DFT results

La₂NiAlO₆ in R3̄, No. 148 (ferromagnetic order) was studied in LDA+U, where its electronic DOS in a window of about ±0.4 eV centered on the Fermi energy equals 0.232 states/eV per atom, its electron spin polarization in an energy window around E_F equals 93.24 % and its highest spin magnetic moment among all atomic sites equals 1.385 μB.
Within DFT (PBEsol), In2AsB2P5 in I-4m2 is found to have a calculated E_g of 0.00 eV.
Within DFT (PBEsol), CrN in I4/mmm, No. 139 is found to have a bulk modulus B of 272 GPa. Experiment gives CrN (Pnma) a bulk modulus of 243 GPa (zero-pressure modulus from compression).
Within PBE0, LaY₂Lu₃O₉ in Cm, No. 8 is found to have a calculated minimum direct band gap of 6.285 eV.
Within SCAN+rVV10, NbFe₂Ni₅ in I4/mmm, No. 139 (remark: doubtful: it includes the strain energy of another functional's geometry) is found to have an E_form of -0.05 eV atom⁻¹.
Within DFT (PBEsol), Ti₅Cu₃ in P4/mmm, No. 123 (remark: without LO-TO splitting) is found to have a highest-frequency Γ mode without LO–TO splitting of 296 cm-1.
Within DFT (r2SCAN), ordered Sr₂CaSn₀.₅Ge₀.₅Se₄ in C2/m, No. 12 (+1.2% [001]/[010] shear strain) is found to have an E_strained − E_unstrained of 0.622 meV atom⁻¹ and a stress in shear of 0.587 GPa.
Within LAK, alpha-AgGaO₂ in R3̄m, No. 166 (uniaxial strain ∥ [0001]: +1.6%) is found to have a conduction-band effective mass of 0.32 mₑ.
Within PET-OMat-S (machine-learned potential), Cu₂ZnSiS₃Te in P1, No. 1 is found to have an atomic volume of 20.3 Å^3/atom.
Within PBEsol+DMFT, Fe₅Sn in P4/mmm, No. 123 is found to have a calculated E_g of 0.00 eV.
Within DFT-LDA, chalcopyrite BeGeN₂ is found to have an E_form of -0.98 eV atom⁻¹.
Be₂CuGaTe₄ in I4̄2m, No. 121 was studied in SevenNet-l3i5 (machine-learned potential) (remark: without LO-TO splitting), where its highest-frequency Γ mode without LO–TO splitting equals 422 cm-1.
ZrNi₅Ag₂ in I4/mmm, No. 139 was studied in DFT (r2SCAN), where its E_form equals -0.05 eV atom⁻¹.
LiGaS₂ in Amm2, No. 38 was studied in AM05 (remark: doubtful: the gap is so narrow that the bands may be inverted), where its hole effective mass m_h* harmonically averaged over directions equals 1.529 mₑ.
Within hybrid DFT (HSE06), K₂O in P4₂/mnm, No. 136 is found to have a calculated E_g of 1.85 eV.
SrCaNI in R3̄m, No. 166 was studied in DD-PBE0, where its calculated minimum direct band gap equals 3.362 eV.
Within DFT (PBEsol), WCr₂PtC in P4/mmm, No. 123 (ε_biax = +1% in the (001) plane, all other strains zero) is found to have an electronic DOS in a window of about ±0.4 eV centered on the Fermi energy of 0.921 states/eV per atom, a highest spin magnetic moment among all atomic sites of 0.838 μB, an E_strained − E_unstrained of 4.881 meV atom⁻¹ and a mean biaxial stress (tension positive) of 6.238 GPa.
TiFeGa in I4mm, No. 107 (lattice parameters set to VFeGa values) was studied in HSEsol, where its electronic DOS in a window of about ±0.2 eV centered on the Fermi energy equals 0.478 states/eV per atom, its mean Fermi speed equals 3.817 10⁵ m/s, its G_H equals 102.8 GPa, its Young's modulus E in the Hill approximation equals 273.0 GPa, its elastic tensor component C11 equals 439.7 GPa and its elastic tensor component C12 equals 161.8 GPa.
Mg4Ge3Se5Te2 in R3m was studied in DFT (r2SCAN), where its hole effective mass m_h* harmonically averaged over directions equals 0.642 mₑ.
Within DFT (r2SCAN), BaCdSeTe in R3m (on the lattice of BaSrSeTe) is found to have a calculated E_g of 1.37 eV.
L12 TiIr₃ (at a pressure of 2 GPa) was studied in DFT-LDA, where its atomic volume equals 13.8 Å^3/atom. Experimentally, TiIr3 (Pm-3m) at ambient pressure has a volume of 14.21 Å³/atom (diffraction).
Mg₂Pt₉Ru in P4/mmm, No. 123 was studied in r2SCAN+rVV10, where its electronic DOS in a window of about ±0.4 eV centered on the Fermi energy equals 0.908 states/eV per atom.
YCu₂Bi₂Te₂O₄ in I4/mmm, No. 139 was studied in r2SCAN+D3(BJ), where its lattice parameter along the a axis equals 3.894 Å, its unit-cell edge length c equals 26.10 Å, its ρ equals 7.997 g cm⁻³ and its average nearest-neighbor distance ⟨d_NN⟩ equals 2.379 Å.
Within r2SCAN+D3(BJ), beta-As₂Te₃ is found to have an atomic volume of 28.0 Å^3/atom. In the lab, As2Te3 (C2/m) shows a volume of 28.45 Å³/atom (diffraction).